Calculated properties

When PbGe2Se3 [#164] (lattice fixed to that of PbSn2Se3) is calculated with DFT (PBE), the lowest optical phonon at the zone centre (negative if imaginary) is -114.6 cm⁻¹.

When TiNi2O4 [#227] is calculated with PET-OMat-S (machine-learned potential), the lowest optical phonon at the zone centre (negative if imaginary) is 152.6 cm⁻¹.

When HfTa4C5 [C2/m] is calculated with PET-OMAD-S (machine-learned potential), the shear modulus (Hill average) is 160.9 GPa, the Young's modulus (Hill average) is 407.5 GPa, the Poisson's ratio (Hill average) is 0.267, the longitudinal speed of sound in a polycrystal is 5.940 km/s, the transverse speed of sound in a polycrystal is 3.351 km/s and the elastic Debye temperature is 496.7 K. In experiments on Ta0.8Hf0.2C (alloy, Fm-3m), the Young's modulus is 484 GPa (nanoindentation).

When GaP is calculated with DFT (PBE), the volume is 21 Å³ per atom. When GaP (F-43m) is measured, the volume is 20.24 Å³/atom (diffraction).

We ran SevenNet-l3i5 (machine-learned potential) on MgSiN2 [#156] and found that its elastic constant C44 is 46.76 GPa, its Poisson's ratio (Hill average) is 0.317, its longitudinal speed of sound in a polycrystal is 9.151 km/s, its transverse speed of sound in a polycrystal is 4.739 km/s and its elastic Debye temperature is 705.7 K. In the lab, MgSiN2 (Pna21) shows a Poisson's ratio of 0.246 (powder), a longitudinal speed of sound of 10.33 km/s (polycrystal), a transverse speed of sound of 5.99 km/s (polycrystal) and a Debye temperature of 900 K (polycrystal, from elastic constants).

We ran PET-OMat-S (machine-learned potential) on GeC [#6] (-1% uniaxial strain parallel to [100]) and found that its volume is 13 Å³ per atom.

When Cd4Hg2SeSTe4 [C2] is calculated with r2SCAN meta-GGA, the energy of formation is -0.5 eV per atom.

When GeSc2Se2Te2 [#160] is calculated with r2SCAN meta-GGA, the calculated band gap is 0.0 eV.

We ran r2SCAN meta-GGA on Sn2BaPAs [#99] (P = 6 GPa) and found that its lattice constant a is 4.966 Å, its lattice constant c is 6.052 Å, its density is 5.348 g/cm³, its mean distance to the nearest neighbour is 2.679 Å, its shortest distance from Ba to its first shell of neighbours is 2.907 Å and its longest distance from Ba to its first shell of neighbours is 3.145 Å.

We ran MACE-MPA-0 (machine-learned potential) on NiCo2RuSi8 [#160] and found that its elastic constant C44 is 47.53 GPa.

We ran DFT-LDA on Heusler SnFeRu2 and found that its volume is 14 Å³ per atom. In experiments on it, the volume is 14.91 Å³/atom (diffraction).

When AlScO3 [#155] (-0.75% equibiaxial strain in (11-20)) is calculated with DFT (PBEsol), the calculated band gap is 4.4 eV.